Calculated properties

InAl3P3As [Pmm2], +1.5% biaxial strain in the (001) plane, other dimensions held | PBEsol (remark: without LO-TO splitting) | highest-frequency Γ mode without LO–TO splitting: 423 cm-1
Mg₂CaH₆ [P4/mmm], on the lattice of SrMg2H6 | PBEsol (remark: without LO-TO splitting) | highest-frequency Γ mode without LO–TO splitting: 1544 cm-1
ordered Ba₀.₅Ca₀.₅Cu₂Si₂ [Cmmm] | PBEsol (remark: without LO-TO splitting) | highest-frequency Γ mode without LO–TO splitting: 368 cm-1
HgMoO4 [C2/c], -2.4% biaxial strain in the (100) plane | PBEsol (remark: without LO-TO splitting) | highest-frequency Γ mode without LO–TO splitting: 904 cm-1
Al₂MoTi₃ [P3̄m1] | EAM (force field) (remark: without LO-TO splitting) | highest-frequency Γ mode without LO–TO splitting: 272 cm-1
ordered In₀.₂₅Ga₀.₂₅Al₀.₅P [Amm2] | PBEsol (remark: without LO-TO splitting) | highest-frequency Γ mode without LO–TO splitting: 434 cm-1
Ga₂S₃ [C2/m] | MACE-MPA-0+D3(BJ) (machine-learned potential) (remark: without LO-TO splitting) | highest-frequency Γ mode without LO–TO splitting: 387 cm-1 [experimental value: Ga2S3 (Cc): highest zone-centre phonon = 411 cm⁻¹ (powder, infrared spectroscopy)]
InZr₄MgC₂ [P6̄m2] | PBEsol (remark: without LO-TO splitting) | highest-frequency Γ mode without LO–TO splitting: 581 cm-1
CsHF [C2/m] | PBEsol (remark: without LO-TO splitting) | highest-frequency Γ mode without LO–TO splitting: 4047 cm-1
Al₄NAs₃ [Amm2] | GFN1-xTB (tight binding) (remark: doubtful: it relaxed to a cell whose proportions differ from the given one's by over 8%; without LO-TO splitting) | highest-frequency Γ mode without LO–TO splitting: 469 cm-1
InAgAu₄ [C2/m], +1.6% uniaxial strain along [001] | HSE06 (remark: without LO-TO splitting) | highest-frequency Γ mode without LO–TO splitting: 144 cm-1
ordered Ba₀.₅Sr₀.₅CoGaSn₂ [Amm2] | PBEsol (remark: without LO-TO splitting) | highest-frequency Γ mode without LO–TO splitting: 261 cm-1
B19 AuTi [Pmma], -2% biaxial strain in the (100) plane | EAM (force field) (remark: without LO-TO splitting) | highest-frequency Γ mode without LO–TO splitting: 220 cm-1
InSiTe₃ [P3̄1m], -0.8% uniaxial strain along [1-100] | MACE-MPA-0+D3(BJ) (machine-learned potential) (remark: without LO-TO splitting) | highest-frequency Γ mode without LO–TO splitting: 492 cm-1
ZrS₂ [Fd3̄m] | r2SCAN (remark: without LO-TO splitting) | highest-frequency Γ mode without LO–TO splitting: 330 cm-1 [experimental value: ZrS2 (1T trigonal, P-3m1): highest zone-centre phonon = 334 cm⁻¹ (300 K, micro-Raman spectroscopy)]
ZnS [P3m1], +2% biaxial strain in the (10-10) plane, other dimensions held | PET-MAD-S 1.6 (machine-learned potential) (remark: without LO-TO splitting) | highest-frequency Γ mode without LO–TO splitting: 327 cm-1 [experimental value: unstrained ZnS (F-43m): highest zone-centre phonon = 278 cm⁻¹ (at 16 K, by Raman scattering)]
SnBaO₂ [Pmmn] | SevenNet-0 (machine-learned potential) (remark: without LO-TO splitting) | highest-frequency Γ mode without LO–TO splitting: 615 cm-1
Zn₃PbSTe₃ [R3m], on the lattice of HgZn3STe3 | MACE-MPA-0 (machine-learned potential) (remark: without LO-TO splitting) | highest-frequency Γ mode without LO–TO splitting: 288 cm-1
Co₃Ni [Pmmm] | r2SCAN (remark: without LO-TO splitting) | highest-frequency Γ mode without LO–TO splitting: 260 cm-1
L12 Cu₃Pd, at 3 GPa | HSE06 (remark: without LO-TO splitting) | highest-frequency Γ mode without LO–TO splitting: 238 cm-1
RbAuS [Cmcm], on the lattice of KAuS | MACE-MPA-0 (machine-learned potential) (remark: doubtful: it relaxed to a cell whose proportions differ from the given one's by over 8%; without LO-TO splitting) | highest-frequency Γ mode without LO–TO splitting: 345 cm-1
ZnHfMg [P4/nmm] | MACE-MPA-0 (machine-learned potential) (remark: doubtful: it relaxed to a cell whose proportions differ from the given one's by over 8%; without LO-TO splitting) | highest-frequency Γ mode without LO–TO splitting: 218 cm-1
Pt2Si [I4/mmm], +3.6% shear strain between [110] and [001] | HSE06 (remark: without LO-TO splitting) | highest-frequency Γ mode without LO–TO splitting: 352 cm-1
YMgTlCl₆ [P312] | PBEsol (remark: without LO-TO splitting) | highest-frequency Γ mode without LO–TO splitting: 288 cm-1
Bi₂S₂Se [R3̄m], -0.8% uniaxial strain along [1-100] | rVV10 (remark: without LO-TO splitting) | highest-frequency Γ mode without LO–TO splitting: 243 cm-1
RhLiRbCsBr₆ [P3m1] | PBEsol (remark: without LO-TO splitting) | highest-frequency Γ mode without LO–TO splitting: 290 cm-1
KCl₂F [P4/mmm], on the lattice of RbCl2F | r2SCAN (remark: without LO-TO splitting) | highest-frequency Γ mode without LO–TO splitting: 445 cm-1
AlLaGe [I4₁md] | PET-OMat-S (machine-learned potential) (remark: without LO-TO splitting) | highest-frequency Γ mode without LO–TO splitting: 344 cm-1 [experimental value: highest zone-centre phonon = 353 cm⁻¹ (body-centred tetragonal, single crystal, 300 K, polarised Raman)]
PtZnScMg [P4mm] | PET-MAD-S 1.6 (machine-learned potential) (remark: without LO-TO splitting) | highest-frequency Γ mode without LO–TO splitting: 291 cm-1
ZrTaS₃Te [P3m1] | rVV10 (remark: without LO-TO splitting) | highest-frequency Γ mode without LO–TO splitting: 352 cm-1
NbInTlRbTe₄ [I222], on the lattice of CsTlInNbTe4 | r2SCAN (remark: without LO-TO splitting) | highest-frequency Γ mode without LO–TO splitting: 267 cm-1
LiIBr₂ [P6₃/mmc] | PBEsol (remark: without LO-TO splitting) | highest-frequency Γ mode without LO–TO splitting: 257 cm-1